At the GGA-PBE level, an Os1 S1 Sb1(001) slab (#14) (5.8 Å thick film) (remark: doubtful: it includes the strain energy of another functional's geometry) shows a surface energy of 1.2 J/m2.
According to r²SCAN, Nb$_{3}$O$_{8}$ (niobium oxide) (#65) (remark: doubtful) has a density of states within about 0.4 eV of the Fermi level of 0.411 states/eV per atom.
According to GGA-PBEsol, the (100) surface of KC (Immm) (9.3 Å film) has a surface energy of 0.3 J/m2.
At the GFN1-xTB (tight binding) level, GaAlP$_{2}$ (gallium aluminum phosphide) (#115) shows an elastic constant C44 of 47.46 GPa, a Poisson's ratio (Hill average) of 0.271, a longitudinal speed of sound in a polycrystal of 6.299 km/s, a transverse speed of sound in a polycrystal of 3.531 km/s and an elastic Debye temperature of 418.1 K.
According to GGA-PBEsol, a nanosheet of Sb3 Sc1 Se1 Te5 has a lattice constant a of 4.090 Å, a lattice constant b of 7.374 Å, a mean distance to the nearest neighbour of 2.856 Å, a height between the outermost atoms of 7.404 Å and a mean distance from Se to its 3 nearest neighbours of 2.781 Å.
According to GLLB-SC, a nanosheet of Hf3 S5 Se1 (#8) (1-layer-thick film) has a hole mass (harmonic mean over directions) of 0.275 m_e.
At the HSE06@PBE level, Li1 Sb1 Te2 (#164) shows a calculated smallest direct gap of 1.123 eV.
At the GGA-PBE level, the neutral point defect Ga$_\text{i}$ in gallium(III) nitride (36-site supercell) shows a calculated widest gap near the Fermi level of 0.941 eV and a calculated gap between filled and empty levels of 0.000 eV. Experimentally, undoped GaN (2H, P63mc) has a band gap of 3.4 eV.
At the HSE06@PBE level, lanthanum yttrium oxide (#156) shows a calculated smallest direct gap of 6.372 eV.
At the PBE0 level, YScTa2O8 (P2) shows a calculated widest gap near the Fermi level of 6.580 eV and a calculated gap between filled and empty levels of 6.580 eV.
According to RPBE, the (010) surface of Sc$_{3}$In$_{2}$N$_{5}$ (scandium indium nitride) (#71) (9.1 Å thick film) has a calculated band gap of 1.0 eV.
At the TPSS level, a neutral N vacancy (site 3 of 3) in W4MoN5 (P-6m2) (40-atom cell) shows a density of states within about 0.4 eV of the Fermi level of 0.488 states/eV per atom.
At the GFN1-xTB (tight binding) level, C1 Si3 (#115) shows a volume of 16 Å³/atom.
At the HSE06+D3(BJ)-ATM level, yttrium orthoaluminate perovskite shows a calculated widest gap near the Fermi level of 7.359 eV and a calculated gap between filled and empty levels of 7.359 eV.
At the PET-OMAD-S (machine-learned potential) level, the (11-20) surface of geikielite (MgTiO3) (R-3) (7.6 Å film) shows a surface energy of 1.4 J/m2.
According to HSE06+D3(BJ), the (010) surface of AlH3 (Pnnm) (7.3 Å film) (remark: doubtful: the cells may differ in a second way, such as a distortion that only some of them made, so their differences needn't come from the stated change) has a calculated band gap of 3.8 eV. Experiment gives bulk AlH3 (R-3c) an optical gap of 3.72 eV (powder, UV-vis diffuse reflectance absorption edge).